Computed values

LAK gives Zn2SSe [P-4m2] (+2.25% biaxial strain in the (001) plane) a V/N of 22.4 Å3/atom.

r²SCAN+D3(BJ) gives AgNS2 [Imm2] (at 4 GPa) a V/N of 15.9 Å3/atom.

LDA gives TiO2-II (under uniaxial strain of +1% in the [001] direction) a V/N of 10.0 Å3/atom. As measured, unstrained TiO2 (P42/mnm) has a volume of 10.41 Å³/atom (diffraction).

rev-vdW-DF2 predicts that AlB2N3 [Cm] (at 6 GPa) has a maximum first-shell bond length around aluminum of 1.938 Å and a volumetric change of -3.589 %.

PET-OMAD-S (machine-learned potential) gives V2SiC [No. 123] (remark: without LO-TO splitting) a top zone-centre optical mode of 563 cm-1.

HSE06@PBE gives Ga5Al3Se8 [P3m1] (+1.12% shear strain between [1-100] and [0001]) a computed Eg of 1.60 eV.

r2SCAN predicts that AgInS2 [Aem2] has a ΔHf of -0.54 eV/atom.

WC gives YInAlN3 [No. 156] (under biaxial strain of -2% in the (0001) plane) a me* of 0.42 mₑ.